Nd2AuP2O (C2/m): calculated and measured properties

Volume
- calculated, r2SCAN: 20.19 Å³/atom
- lab: 19.65 Å³/atom (293 K, diffraction)